Simulation summary

Experiment gives La2O3 (Ia-3) a volume of 18.62 Å³/atom (diffraction). We ran PBE+D3(BJ) on A-type lanthanum(III) oxide and found that its average volume per atom is 16.4 Å³/atom.
We ran MACE-MPA-0 (machine-learned potential) on Zn$_2$InPO$_2$ (I4/mmm) and found that its average volume per atom is 15.0 Å³/atom.